formula & symmetry & case & method & result & experiment \\
\hline
Sr2HfO4 & P42/ncm, No. 138 & - & r2SCAN meta-GGA & V/N 15.2 Å³ per atom & - \\
Zn2ScTi2TaO10 & Pbcm & - & r2SCAN meta-GGA & modulus of rigidity 63 GPa; Young's modulus 170 GPa & - \\
CsTi2Ir8Sb2 & P4/mmm, No. 123 & - & r2SCAN meta-GGA & bulk elastic modulus 94 GPa & - \\
CsCl-type LaZn & Pm-3m & - & r2SCAN meta-GGA & bulk elastic modulus 50 GPa & - \\
IrPdAs4 & P21/c, No. 14 & - & r²SCAN+rVV10 & modulus of rigidity 53 GPa; Young's modulus 142 GPa & - \\
aluminum tantalate & C2/m, No. 12 & - & r2SCAN meta-GGA & V/N 11.8 Å³ per atom & volume 11.73 Å³/atom (diffraction) \\
TaAu12 & Im-3 & (310) surface & r2SCAN meta-GGA & surface energy per unit area 1.01 J/m^2 & - \\
Ru2GaP & P21, No. 4 & - & r²SCAN+rVV10 & net spin moment 0.00 μ_B/atom & - \\
YSb3Te6 & P21/m, No. 11 & - & r²SCAN+rVV10 & net spin moment 0.00 μ_B/atom & - \\
Ni7Ge3 & C2/c & - & r2SCAN meta-GGA & crystal density 9.10 g/cm³; signed distance to the hull of all other phases (positive above) 40 meV atom⁻¹; crystal binding energy relative to isolated atoms 4.64 eV atom⁻¹; DOS(EF) 0.35 per eV per atom & - \\
Cs2RbAl2AsSe3 & Pnma, No. 62 & - & G0W0 from r²SCAN & quasi-particle gap from single-shot GW 3.35 eV & - \\
Sr2BeSb2 & I-42d & (101) surface & r²SCAN+rVV10 & surface energy per unit area 0.75 J/m^2 & - \\